VNb$_{2}$Ta$_{2}$N$_{5}$ (space group P$\bar{6}$m2) / PET-OMAD-S (machine-learned potential) (remark: without LO-TO splitting) / highest-frequency Γ mode without LO–TO splitting: 624 cm⁻¹
Zr$_{3}$MgN (space group Pm$\bar{3}$m) / DFT (PBEsol) (remark: without LO-TO splitting) / highest-frequency Γ mode without LO–TO splitting: 543 cm⁻¹
Ni$_{4}$HfScSi$_{2}$ (space group Amm2) / DFT (PBEsol) (remark: without LO-TO splitting) / highest-frequency Γ mode without LO–TO splitting: 433 cm⁻¹
Ag$_{2}$BeGeO$_{4}$ (space group I$\bar{4}$) / SevenNet-0 (machine-learned potential) (remark: without LO-TO splitting) / highest-frequency Γ mode without LO–TO splitting: 750 cm⁻¹
InGaAl3Sb5 (space group Cm) / PET-OMat-S+D3(BJ) (machine-learned potential) (remark: without LO-TO splitting) / highest-frequency Γ mode without LO–TO splitting: 322 cm⁻¹
C$_{24}$H$_{18}$N$_{6}$ (space group P$\bar{1}$), at a pressure of 1.5 GPa / r2SCAN+D3(BJ) (remark: without LO-TO splitting) / highest-frequency Γ mode without LO–TO splitting: 3293 cm⁻¹
TiTaBa$_{2}$O$_{6}$ (space group P4/mmm) / hybrid DFT (HSE06) (remark: without LO-TO splitting) / highest-frequency Γ mode without LO–TO splitting: 601 cm⁻¹
Ga$_{6}$P$_{4}$SbAs (space group C222) / DFT (PBEsol) (remark: without LO-TO splitting) / highest-frequency Γ mode without LO–TO splitting: 357 cm⁻¹
GeC (space group P3m1) / GFN1-xTB (tight binding) (remark: without LO-TO splitting) / highest-frequency Γ mode without LO–TO splitting: 679 cm⁻¹
PdCoTi$_{6}$ (space group I4/mmm) / EAM (force field) (remark: without LO-TO splitting) / highest-frequency Γ mode without LO–TO splitting: 274 cm⁻¹
PbPt$_{5}$Ge (space group P4/mmm) / HISS (remark: without LO-TO splitting) / highest-frequency Γ mode without LO–TO splitting: 256 cm⁻¹
TaHfAlO$_{6}$ (space group P4$_{2}$nm) / MACE-MPA-0 (machine-learned potential) (remark: without LO-TO splitting) / highest-frequency Γ mode without LO–TO splitting: 807 cm⁻¹
wurtzite cadmium(II) oxide, uniaxial strain ∥ [11$\bar{2}$0]: -2% / AM05 (remark: without LO-TO splitting) / highest-frequency Γ mode without LO–TO splitting: 441 cm⁻¹ [expt.: unstrained CdO (rocksalt, Fm-3m): highest zone-centre phonon 262 cm⁻¹ (infrared measurements)]
Sn$_{4}$ZnFe$_{2}$ (space group R$\bar{3}$m) / DFT (PBEsol) (remark: not the ground state; without LO-TO splitting) / highest-frequency Γ mode without LO–TO splitting: 230 cm⁻¹
SnCuNi$_{3}$Ca$_{2}$Si (space group P3m1) / DFT (PBEsol) (remark: without LO-TO splitting) / highest-frequency Γ mode without LO–TO splitting: 297 cm⁻¹
Cu$_{5}$Co$_{2}$ (space group R$\bar{3}$m) / PET-OMat-S (machine-learned potential) (remark: without LO-TO splitting) / highest-frequency Γ mode without LO–TO splitting: 294 cm⁻¹
BaGa2Se2Te2 (space group Cccm) / PET-OMAD-S (machine-learned potential) (remark: without LO-TO splitting) / highest-frequency Γ mode without LO–TO splitting: 253 cm⁻¹
Li2Cu2O3 (space group I41/amd) / MACE-MPA-0 (machine-learned potential) (remark: without LO-TO splitting) / highest-frequency Γ mode without LO–TO splitting: 673 cm⁻¹
ZnAgCr$_{4}$S$_{8}$ (space group F$\bar{4}$3m) / PET-OMat-S (machine-learned potential) (remark: without LO-TO splitting) / highest-frequency Γ mode without LO–TO splitting: 379 cm⁻¹
C$_{32}$H$_{34}$N$_{2}$O$_{2}$S$_{2}$ (space group P$\bar{1}$), at a pressure of 1.5 GPa / r2SCAN+D3(BJ) (remark: without LO-TO splitting) / highest-frequency Γ mode without LO–TO splitting: 3238 cm⁻¹
Au2Cu2O3 (space group I41/amd) / MACE-MPA-0 (machine-learned potential) (remark: without LO-TO splitting) / highest-frequency Γ mode without LO–TO splitting: 515 cm⁻¹
Pt$_{4}$Zr$_{3}$Ti (space group Pmmm) / PET-OMat-S (machine-learned potential) (remark: without LO-TO splitting) / highest-frequency Γ mode without LO–TO splitting: 238 cm⁻¹
NiCu$_{3}$Nb$_{2}$ (space group P6$_{3}$/mmc) / MACE-MPA-0 (machine-learned potential) (remark: without LO-TO splitting) / highest-frequency Γ mode without LO–TO splitting: 320 cm⁻¹
Al$_{2}$Fe$_{5}$C$_{3}$ (space group R$\bar{3}$m) / SevenNet-l3i5 (machine-learned potential) (remark: without LO-TO splitting) / highest-frequency Γ mode without LO–TO splitting: 559 cm⁻¹